Calculated properties

| formula | space group | system | method | result | experiment |
|---|---|---|---|---|---|
| RbPaF6 | Cmme, no. 67 | at 7.5 GPa | r2SCAN+D3(BJ) | length of lattice vector a 7.608 Å; lattice constant b 9.489 Å; lattice parameter c 6.535 Å; ρ 6.061 g/cm^3; mean NN distance 2.216 Å; minimum distance from F to its nearest neighbors 2.095 Å | RbPaF6 (Cmme): a = 8.048, b = 12.025, c = 5.861 Å (diffraction, on the paper's own axes) |
| Sc4Co2PdZn | R-3m, no. 166 | no spin | PBEsol | length of lattice vector a 4.493 Å; lattice parameter c 22.10 Å; ρ 6.053 g/cm^3; mean NN distance 2.750 Å | - |
| SnGeSi | P-3m1, no. 164 | - | r2SCAN | length of lattice vector a 4.130 Å; lattice parameter c 10.40 Å; ρ 4.742 g/cm^3; mean NN distance 2.498 Å | - |
| Nb6AlGaC2 | Amm2, no. 38 | +2% biaxial strain in the (010) plane | r2SCAN | length of lattice vector a 8.637 Å; lattice constant b 3.196 Å; lattice parameter c 11.03 Å; ρ 7.401 g/cm^3; mean NN distance 2.302 Å; minimum distance from Nb to its nearest neighbors 2.194 Å | - |